Simulation summary

Formula  Symmetry  System  measured  Method  Result
As2Se3  C2/m  -1% biaxial strain in the (100) plane  As2Se3 (C2/m): a = 13.37, b = 3.73, c = 9.31 Å (powder, diffraction, on the paper's own axes); unstrained As2Se3 (monoclinic, P21/c): density = 4.85 g/cm³ (single crystal, 293 K)  PBE+D3(BJ)  lattice constant a 13.32 Å; lattice constant b 3.710 Å; lattice constant c 9.188 Å; density 5.683 g/cm³; mean distance to the nearest neighbour 2.534 Å; shortest distance from Se to its first shell of neighbours 2.461 Å
MgPb4SSe4  I4mm  +1.6% biaxial strain in the (110) plane  -  PBE  lattice constant a 4.340 Å; lattice constant c 30.67 Å; density 6.906 g/cm³; mean distance to the nearest neighbour 2.856 Å; shortest distance from Pb to its first shell of neighbours 2.859 Å; longest distance from Pb to its first shell of neighbours 3.587 Å
Nb$_{2}$ZrMoO$_{8}$  Pmm2  -1.5% uniaxial deformation along [010]  -  PBEsol  lattice constant a 3.468 Å; lattice constant b 3.543 Å; lattice constant c 9.902 Å; density 6.838 g/cm³; mean distance to the nearest neighbour 2.088 Å; shortest distance from O to its first shell of neighbours 2.048 Å
atokite (Pd$_{3}$Sn)  -  -0.5% uniaxial deformation along [111]  unstrained Pd3Sn (ordered Cu3Au type, Pm-3m): a = 3.978 Å  PBEsol  lattice constant a 3.973 Å; density 11.59 g/cm³; mean distance to the nearest neighbour 2.803 Å; shortest distance from Pd to its first shell of neighbours 2.803 Å; longest distance from Pd to its first shell of neighbours 2.816 Å; mean transverse strain 0.152 %
ZnZrI$_{6}$  R3  -  -  PBE+D3(BJ)  lattice constant a 7.075 Å; lattice constant c 20.08 Å; density 5.255 g/cm³; mean distance to the nearest neighbour 2.846 Å; shortest distance from Zn to its first shell of neighbours 2.840 Å; longest distance from Zn to its first shell of neighbours 2.850 Å
PdPtGeSi  Pm  +1% biaxial strain in the (001) plane  -  PBEsol  lattice constant a 5.699 Å; lattice constant b 3.629 Å; lattice constant c 6.016 Å; density 10.74 g/cm³; mean distance to the nearest neighbour 2.452 Å; shortest distance from Pt to its first shell of neighbours 2.421 Å
In$_{2}$GaSb$_{3}$  P3m1  -  -  PBE  lattice constant a 4.601 Å; lattice constant c 22.51 Å; density 5.348 g/cm³; mean distance to the nearest neighbour 2.784 Å
Nb$_{3}$MoS$_{7}$Se  P3m1  +1.5% (0001) biaxial strain  -  PBE+D3(BJ)  lattice constant a 3.330 Å; lattice constant c 23.84 Å; density 4.917 g/cm³; mean distance to the nearest neighbour 2.470 Å; shortest distance from Se to its first shell of neighbours 2.552 Å; longest distance from Se to its first shell of neighbours 2.552 Å
Cd2SSe  P4/mmm  +1% biaxial strain in the (001) plane  -  PBEsol  lattice constant a 3.945 Å; lattice constant c 5.489 Å; density 6.530 g/cm³; mean distance to the nearest neighbour 2.745 Å; shortest distance from Cd to its first shell of neighbours 2.745 Å; longest distance from Cd to its first shell of neighbours 2.789 Å
Li$_{4}$Cu$_{2}$Mn$_{2}$O$_{7}$  C2/m  -  -  PBE+U  lattice constant a 10.06 Å; lattice constant b 5.861 Å; lattice constant c 5.105 Å; β of the conventional cell 109.3 °
Y$_{2}$GeSnO$_{7}$  Cm  -2.25% (010) biaxial strain  -  PBE  lattice constant a 6.760 Å; lattice constant b 9.683 Å; lattice constant c 5.159 Å; density 4.828 g/cm³; mean distance to the nearest neighbour 1.919 Å; shortest distance from Ge to its first shell of neighbours 1.741 Å
W$_{5}$Ge$_{3}$  P6$_{3}$/mcm  +1.5% (0001) biaxial strain  -  PBEsol  lattice constant a 7.475 Å; lattice constant c 5.087 Å; density 15.34 g/cm³; mean distance to the nearest neighbour 2.565 Å; shortest distance from W to its first shell of neighbours 2.544 Å; longest distance from W to its first shell of neighbours 3.243 Å
C54 TiSi$_{2}$  -  under 3 GPa pressure  TiSi2 (Fddd): a = 4.8, b = 8.27, c = 8.55 Å (quoted from Rosenkranz and Frommeyer, on the paper's own axes); TiSi2 (Fddd) at ambient pressure: density = 4 g/cm³ (300 K)  PBEsol  lattice constant a 4.731 Å; lattice constant b 8.121 Å; lattice constant c 8.456 Å; density 4.254 g/cm³; mean distance to the nearest neighbour 2.509 Å; shortest distance from Si to its first shell of neighbours 2.503 Å
ordered Mg$_{0.5}$Cd$_{0.5}$Se$_{0.75}$Te$_{0.25}$  P3m1  -  -  PBE  lattice constant a 4.405 Å; lattice constant c 14.31 Å; density 4.405 g/cm³; mean distance to the nearest neighbour 2.651 Å
C2GeSi  C2/m  at 3 GPa  -  PBE  lattice constant a 9.319 Å; lattice constant b 2.756 Å; lattice constant c 6.947 Å; density 4.659 g/cm³; mean distance to the nearest neighbour 1.777 Å; shortest distance from Ge to its first shell of neighbours 2.076 Å
ordered W$_{0.5}$Mo$_{0.5}$S$_{2}$  P$\bar{6}$m2  -  -  rev-vdW-DF2  lattice constant a 3.169 Å; lattice constant c 12.37 Å; density 6.298 g/cm³; mean distance to the nearest neighbour 2.413 Å
TaVC  P3m1  -  -  PBE  lattice constant a 3.028 Å; lattice constant c 4.744 Å; density 10.75 g/cm³; mean distance to the nearest neighbour 2.100 Å
Ag$_{6}$GaSb  Pmm2  -  -  r2SCAN  lattice constant a 4.729 Å; lattice constant b 6.082 Å; lattice constant c 5.071 Å; density 9.549 g/cm³; mean distance to the nearest neighbour 2.882 Å; shortest distance from Ag to its first shell of neighbours 2.856 Å
NiAs-type SnCu  P6$_{3}$/mmc  -1.5% uniaxial deformation along [0001]  unstrained SnCu (NiAs type, P63/mmc): a = 4.19, c = 5.08 Å  PBEsol  lattice constant a 4.141 Å; lattice constant c 4.897 Å; density 8.321 g/cm³; mean distance to the nearest neighbour 2.567 Å; shortest distance from Sn to its first shell of neighbours 2.686 Å; longest distance from Sn to its first shell of neighbours 2.686 Å
BiAlO$_{3}$  R$\bar{3}$c  under 2 GPa pressure  BiAlO3 (perovskite, R3c) at ambient pressure: density = 8.201 g/cm³ (from unit-cell volume)  PBEsol  lattice constant a 5.343 Å; lattice constant c 12.88 Å; density 8.886 g/cm³; mean distance to the nearest neighbour 1.996 Å; mean distance from the Bi site to its 12 nearest neighbours 2.666 Å
AuSn4  Ccce  -1.2% uniaxial strain along [001]  AuSn4 (Ccce): a = 6.547, b = 11.757, c = 6.496 Å (X-ray diffraction, on the paper's own axes); unstrained AuSn4 (η, PtSn4 type, Aea2): density = 9.2 g/cm³  LDA  lattice constant a 6.529 Å; lattice constant b 11.70 Å; lattice constant c 6.318 Å; density 9.250 g/cm³; mean distance to the nearest neighbour 2.830 Å; shortest distance from Au to its first shell of neighbours 2.830 Å
Nd$_{2}$CuO$_{4}$  I4/mmm  -0.75% uniaxial deformation along [001]  unstrained Nd2CuO4 (I4/mmm): a = 3.938, c = 12.14 Å (20 K, diffraction); unstrained Nd2CuO4 (tetragonal, I4/mmm): density = 7.3 g/cm³  LDA  lattice constant a 3.860 Å; lattice constant c 11.51 Å; density 8.052 g/cm³; mean distance to the nearest neighbour 2.128 Å; shortest distance from Cu to its first shell of neighbours 1.930 Å; longest distance from Cu to its first shell of neighbours 1.930 Å
TaWS$_{4}$  P$\bar{3}$m1  +2.4% (0001) biaxial strain  -  PBE+D3(BJ)  lattice constant a 3.305 Å; lattice constant c 23.94 Å; density 7.231 g/cm³; mean distance to the nearest neighbour 2.454 Å; shortest distance from S to its first shell of neighbours 2.440 Å; longest distance from S to its first shell of neighbours 2.470 Å
KLiWCl$_{6}$  F$\bar{4}$3m  -  -  PBEsol  lattice constant a 9.533 Å; density 3.393 g/cm³; mean distance to the nearest neighbour 2.576 Å
Mn$_{5}$SbFe$_{2}$O$_{12}$  Cm  -  -  PBE+U  lattice constant a 10.75 Å; lattice constant b 7.554 Å; lattice constant c 7.452 Å; β of the conventional cell 133.8 °
FeNbSe4  Cm  +1% biaxial strain in the (100) plane  -  PBE+D3(BJ)  lattice constant a 12.56 Å; lattice constant b 3.410 Å; lattice constant c 5.627 Å; density 6.473 g/cm³; mean distance to the nearest neighbour 2.444 Å; shortest distance from Fe to its first shell of neighbours 2.413 Å
TiO$_{2}$(B)  -  -  a = 12.197, b = 3.754, c = 6.535 Å (on the paper's own axes), density = 3.73 g/cm³ (TiO2(B), monoclinic)  PBEsol  lattice constant a 12.16 Å; lattice constant b 3.730 Å; lattice constant c 6.533 Å; density 3.743 g/cm³; mean distance to the nearest neighbour 1.849 Å; β of the conventional cell 107.0 °
1T-SnSe$_{2}$  -  -2.25% uniaxial deformation along [1$\bar{1}$00]  unstrained SnSe2 (P-3m1): a = 3.81, c = 6.14 Å (single crystal); unstrained SnSe2 (trigonal, P-3m1): density = 6.01 g/cm³  PBE+D3(BJ)  lattice constant a 3.782 Å; lattice constant c 6.063 Å; density 6.034 g/cm³; mean distance to the nearest neighbour 2.705 Å; shortest distance from Se to its first shell of neighbours 2.705 Å; longest distance from Se to its first shell of neighbours 2.731 Å
SnRuAs$_{2}$  R3m  under 2 GPa pressure  -  PBEsol  lattice constant a 4.016 Å; lattice constant c 19.80 Å; density 6.659 g/cm³; mean distance to the nearest neighbour 2.419 Å; shortest distance from As to its first shell of neighbours 2.344 Å; longest distance from As to its first shell of neighbours 2.639 Å
Ti7NiSi8  Cm  -  -  PBE  lattice constant a 9.924 Å; lattice constant b 7.227 Å; lattice constant c 6.574 Å; density 4.356 g/cm³; mean distance to the nearest neighbour 2.465 Å; β of the conventional cell 90.05 °
ordered Hf$_{0.5}$Zr$_{0.25}$Ti$_{0.25}$O$_{2}$  P$\bar{4}$2m  -  -  PBE  lattice constant a 5.079 Å; lattice constant c 5.091 Å; density 7.891 g/cm³; mean distance to the nearest neighbour 2.005 Å
NbWGe$_{2}$Si$_{2}$  Cm  +1% (001) biaxial strain  -  PBEsol  lattice constant a 8.876 Å; lattice constant b 3.315 Å; lattice constant c 6.531 Å; density 8.914 g/cm³; mean distance to the nearest neighbour 2.670 Å; shortest distance from Nb to its first shell of neighbours 2.682 Å